orthorhombic Mg6ZrSn [Amm2] | r2SCAN | volume: 22 Å³/atom
monoclinic BaAgBiSe3 [P21/m] | r2SCAN+rVV10 | volume: 29 Å³/atom
monoclinic Ba8CuAu2 [C2/m] | r2SCAN | volume: 52 Å³/atom
RhIrZnAl [F-43m] | r2SCAN | volume: 13 Å³/atom
tetragonal YUPt6 [P4/mmm] | r2SCAN | volume: 17 Å³/atom
La3Au2N [Cmcm] | r2SCAN | volume: 26 Å³/atom
Zr2ZnAs [Amm2] | r2SCAN | volume: 19 Å³/atom
tetragonal Ce3Zn22 [I41/amd] | r2SCAN | volume: 16 Å³/atom; vs lab value: volume 17.05 Å³/atom (diffraction)
orthorhombic RbYbSiS4 [P212121] | r2SCAN+rVV10 | volume: 25 Å³/atom
orthorhombic WPd2 [Immm] | r2SCAN | volume: 15 Å³/atom
rhombohedral Rb3La3PuO8 [R-3m] | r2SCAN | volume: 21 Å³/atom
tetragonal HfPd7As2 [I4/mmm] | r2SCAN | volume: 16 Å³/atom
monoclinic KMgPaTe3 [P21/m] | r2SCAN+rVV10 | volume: 35 Å³/atom
monoclinic PaPuCl5 [P21/m] | r2SCAN+rVV10 | volume: 26 Å³/atom
triclinic C26H40O2 [P-1] | r2SCAN+rVV10 | volume: 8 Å³/atom
hexagonal Ba4RhCuZn2 [P-6m2] | r2SCAN+rVV10 | volume: 36 Å³/atom
monoclinic Ca2Mg3Si4 [C2/m] | r2SCAN | volume: 21 Å³/atom
triclinic C16H18O6 [P-1] | r2SCAN+rVV10 | volume: 9 Å³/atom; vs lab value: volume 9.42 Å³/atom (299 K, diffraction)
rhombohedral Ca3Pt8Ga [R3m] | r2SCAN | volume: 18 Å³/atom
Y3Ni7Ga2 [R-3m] | r2SCAN | volume: 15 Å³/atom
monoclinic C3H6N2O2S [P21/c] | r2SCAN+rVV10 | volume: 9 Å³/atom
trigonal NiHfBr6 [P-31c] | r2SCAN+U+rVV10 | volume: 28 Å³/atom
monoclinic C8H4N2S2 [P21/c] | r2SCAN+rVV10 | volume: 11 Å³/atom; vs lab value: volume 11.69 Å³/atom (153 K, diffraction)
rhombohedral Ta4Nb3Co6 [R-3m] | r2SCAN | volume: 14 Å³/atom
hexagonal Mg15Bi [P-6m2] | r2SCAN | volume: 23 Å³/atom
tetragonal HfZrPd2Ag2In2 [P-4m2] | r2SCAN | volume: 18 Å³/atom
monoclinic YbBrCl2 [C2/m] | r2SCAN+rVV10 | volume: 30 Å³/atom
Li2MnBr6 [R-3] | r2SCAN+U+rVV10 | volume: 25 Å³/atom
CaSiP2 [C2/c] | r2SCAN | volume: 21 Å³/atom
tetragonal LaAu4Cd2 [I4/mmm] | r2SCAN | volume: 21 Å³/atom
tetragonal Fr4RuO4 [I4/m] | r2SCAN+rVV10 | volume: 25 Å³/atom
Nb2MoRu [P4/mmm] | r2SCAN | volume: 16 Å³/atom